DFT results

Ba2InO4 [I4/mmm] was studied in SCAN+rVV10, where its DOS near EF (about ±0.2 eV) equals 0.971 states/eV per atom.
Au2BiIn3Pd10 [Pmmm] was studied in AM05, where its theoretical VBM–CBM gap equals 0.00 eV.
Within PET-MAD-S 1.6 (machine-learned potential), Si2GeC3 [Cm] (+1.6% biaxial strain in the (100) plane, other dimensions held) is found to have an elastic strain energy of 9.391 meV per atom and a mean in-plane stress (negative in compression) of 8.296 GPa.
GaAl2P3 [Cc] (-2% uniaxial strain along [100]) was studied in r2SCAN, where its theoretical VBM–CBM gap equals 1.69 eV.
AgAl3Pr [I4mm] (+1.5% (100) biaxial strain) was studied in HSE06, where its theoretical VBM–CBM gap equals 0.00 eV.
Within BEEF-vdW, PbCd2SSe2 [Imm2] is found to have an E_form of -0.54 eV atom⁻¹.
Within MACE-MPA-0 (machine-learned potential), HfO9Pb3Ti2 [Pm] is found to have a K0 of 59 GPa.
Within PBEsol, Ti2WFe3 [P4/mmm] is found to have a net spin moment of 0.26 μ_B/atom.
Within r2SCAN+rVV10, ordered ZrCuSi0.75Ge0.25 [Pm] (cell parameters taken from Zr4Ir4Si3Ge) is found to have a DOS near EF (about ±0.4 eV) of 0.427 states/eV per atom.
Within HSEsol, CH7P7O4 [Pc] (at a pressure of 4.5 GPa) (remark: doubtful) is found to have a CBM effective mass of 1.56 m_e.
Within PBE0@PBE, ordered Ga0.5Al0.5As [Cm] is found to have a theoretical direct band gap of 2.347 eV.
C10H10Br6IN2P [C2/m] was studied in DD-r2SCANH, where its theoretical direct band gap equals 3.172 eV.
BaClS [C2/m] was studied in LDA, where its theoretical VBM–CBM gap equals 2.25 eV.
AgInMgSSe2 [P1] (P1-type order, 50% pairs of dissimilar atoms) was studied in r2SCAN, where its energy relative to the ordered Cm structure equals -12.40 meV per atom.
Measurements on C20H16 (P-1) find a volume of 9.36 Å³/atom (143 K, diffraction). C20H16 [P-1] was studied in rVV10 (remark: doubtful: the cell isn't fully relaxed), where its V/N equals 8.9 Å³ per atom.
SrCd6Zn4 [P-6m2] was studied in LDA, where its DOS near EF (about ±0.4 eV) equals 0.298 states/eV per atom.